Simulation summary

r2SCAN+U+rVV10 predicts that F8 Mo2 O1 [C2/m, no. 12] has a main component Vzz of the EFG tensor at Mo of 11.9 ×10²¹ V/m², a Mo-site field-gradient asymmetry parameter of 0.21, an unsigned quadrupole coupling constant (QCC) of Mo of 6.35 MHz, a highest Mo NQR frequency of 1.89 MHz, a main component Vzz of the EFG tensor at O of 2.64 ×10²¹ V/m² and an O-site field-gradient asymmetry parameter of 0.85. r²SCAN predicts that As3 Ca2 Ni4 Sb1 [P-4m2, no. 115] has a Bader volume averaged over Ca sites of 13.3 Å^3, a Bader volume averaged over Ni sites of 14.5 Å^3, a Bader volume averaged over Sb sites of 22.3 Å^3 and a Bader volume averaged over As sites of 21.3 Å^3. r²SCAN gives nickel monophosphide [Cmc21, no. 36] an ε2 at 3 eV excluding the intraband (Drude) term of 14 and an ε2 at 5 eV excluding the intraband (Drude) term of 12. r²SCAN gives Au1 C2 V4 Zn1 [P-6m2, no. 187] a mean atoms-in-molecules (AIM) charge on V of 1.27 e, a mean atoms-in-molecules (AIM) charge on Au of -0.85 e, a mean atoms-in-molecules (AIM) charge on Zn of -0.55 e and a mean atoms-in-molecules (AIM) charge on C of -1.83 e. Experiment gives B4 Mg2 Ru5 (Pbam) a volume of 11.25 Å³/atom (diffraction). r²SCAN predicts that B4 Mg2 Ru5 [Pbam, no. 55] has an average volume per atom of 11.2 Å³ per atom. r²SCAN gives Ti2MnIn [P4/mmm] a modulus of rigidity (G) of 51.5 GPa, an E of 130 GPa, a Poisson's ratio (μ) of 0.26, a density of 6.56 g/cc, a bulk modulus (K) of 89.5 GPa and an AU of 0.45. r²SCAN gives Al1 Ni6 Sb1 [P4/mmm, no. 123] an antimony 5p occupation number per atom of 3.5 and a band center ε_5p − EF of occupied Sb states of -5.50 eV. r²SCAN predicts that Al4 Mo2 Y1 [I4/mmm, no. 139] has a density of states at the Fermi level of 0.45 per eV per atom. r²SCAN predicts that Au3 Ca4 Pt1 [Pmm2, no. 25] has a heat of formation of -0.89 eV atom⁻¹. r²SCAN gives Ag6 Cr1 F12 [R-3, no. 148] a heat of formation of -1.68 eV atom⁻¹. r²SCAN gives Gd1 Ir2 La2 Mg3 Pd1 [Amm2, no. 38] a magnetization of 0.43 T and a spin polarization P at the Fermi energy of 7 %. r2SCAN+rVV10 predicts that Tm6FeSb2 [P-62m] has a plasma frequency ωp of 2.03 eV, a Fermi velocity vF (rms) of 2.61 ×10⁵ m/s, a ρ0λ product of 33.4 ×10⁻¹⁶ Ω m², an ωp,min of 1.89 eV, a largest principal value of ωp of 2.29 eV and a ρ0λ along the best axis of 26.6 ×10⁻¹⁶ Ω m². r2SCAN+rVV10 shifted to the HSE06 gap gives Ag2 Cl6 Cu1 Rh1 [P1, no. 1] a long-wavelength refractive index of 2.29, an ε∞ of 5.25, an index of refraction at 589 nm of 2.57, a birefringence Δn at long wavelengths of 0.123, a birefringence (λ = 589 nm) of 0.259 and an energy at which direct absorption first reaches 1 per micrometre of 2.45 eV. r2SCAN+U+rVV10 predicts that I6 Mn1 Np1 [P-31m, no. 162] has a Bader volume averaged over Mn sites of 13.5 Å^3, a Bader volume averaged over Np sites of 21.0 Å^3 and a Bader volume averaged over I sites of 48.1 Å^3. r2SCAN+rVV10 shifted to the HSE06 gap predicts that Br6 Sr1 Tc1 [C2/m, no. 12] has a refractive index at 589 nm at 37° to the c axis of 2.30, a nb(589 nm) of 2.33 and a refractive index n at 21° from [100] (λ = 589 nm) of 2.37. Experimentally, AgNO2 (Imm2) has a volume of 14.10 Å³/atom (diffraction). r2SCAN+rVV10 gives silver nitrite [C2, no. 5] an average volume per atom of 12.7 Å³ per atom.